Simulation summary

SiS<sub>2</sub> (P2<sub>1</sub>/c, monoclinic) by r2SCAN+D4 → V/N 23 Å^3/atom; vs measured: SiS2 (I-42d): volume 21.34 Å³/atom (diffraction)